Computed values

At the r²SCAN level, V2CP MAX phase shows a shear modulus μ of 163.8 GPa and an E of 400 GPa.
According to r²SCAN, LuAuAl (P-6m2) (without spin polarization) has a shear modulus μ of 55 GPa and an E of 140 GPa.
At the GGA-PBE level, Os9Cu (P-6m2) shows a shear modulus μ of 198 GPa and an E of 500 GPa.
At the r²SCAN level, LuHg2 (P6/mmm) shows a shear modulus μ of 31 GPa and an E of 83 GPa.
At the r2SCAN+rVV10 level, NaNbN2 (R-3m) shows a shear modulus μ of 106 GPa and an E of 257 GPa.
According to GGA-PBE, V5Si3O (P63/mcm) has a shear modulus μ of 116 GPa and an E of 291 GPa.
At the r2SCAN+rVV10 level, tellurium dioxide (P-421m) shows a shear modulus μ of 24.6 GPa and an E of 61.8 GPa. When TeO2 (amorphous) is measured, the Young's modulus is 50.7 GPa (298 K, ultrasonic). When TeO2 (tetragonal, P41212) is measured, the shear modulus is 20.42 GPa (293 K, Hill average from single-crystal constants, ultrasonic pulse).
According to GGA-PBE, Mg5Be2B12 (R-3m) has a shear modulus μ of 115 GPa and an E of 274 GPa.
According to r2SCAN+rVV10, ScInTeSe (R3m) has a shear modulus μ of 25.2 GPa and an E of 63 GPa.
At the GGA-PBE level, CeIr3B2 (P6/mmm) shows a shear modulus μ of 113.1 GPa and an E of 294 GPa.
At the r²SCAN level, Mg3UN4 (I4/mmm) shows a shear modulus μ of 106 GPa and an E of 261 GPa.
At the r²SCAN level, SiO2 (I4/m) shows a shear modulus μ of 105 GPa and an E of 267 GPa. Experimentally, SiO2 (amorphous, fused quartz) has a Young's modulus of 73 GPa. Experimentally, SiO2 (amorphous, silica glass) has a shear modulus of 31.2 GPa.
According to r²SCAN, Ni3Pt3Ge2Si (P-62m) (without spin polarization) has a shear modulus μ of 57 GPa and an E of 157 GPa.
At the GGA-PBE level, SrMgCu (Pnma) shows a shear modulus μ of 15 GPa and an E of 39 GPa.
At the GGA-PBE level, DyMg7 (P4/mmm) (without spin polarization) shows a shear modulus μ of 22 GPa and an E of 56 GPa.
At the r²SCAN level, TiCrAlC (P-6m2) shows a shear modulus μ of 122 GPa and an E of 286 GPa.
According to r²SCAN, PdPtSe2 (P42/m) has a shear modulus μ of 32 GPa and an E of 87 GPa.
According to r²SCAN, cotunnite-type barium bromide has a shear modulus μ of 11 GPa and an E of 28 GPa.
According to r2SCAN+rVV10, TlSc2F7 (C2/m) has a shear modulus μ of 15 GPa and an E of 36 GPa.
According to r²SCAN, rock salt zirconium carbide (Fm-3m) has a shear modulus μ of 172 GPa and an E of 413 GPa. In the lab, ZrC (Fm-3m) shows a shear modulus of 162 GPa and a Young's modulus of 390 GPa (293 K).
According to GGA-PBE, Tm4Ag9In3 (Pm-3m) has a shear modulus μ of 19.1 GPa and an E of 53 GPa.
According to r2SCAN+rVV10, cadmium tellurite (Pnma) has a shear modulus μ of 36.9 GPa and an E of 97.2 GPa.
According to r2SCAN+rVV10, CsAsSO6 (P21/m) has a shear modulus μ of 22 GPa and an E of 54 GPa.
According to r²SCAN, CrBeB (Pnma) has a shear modulus μ of 198 GPa and an E of 443 GPa.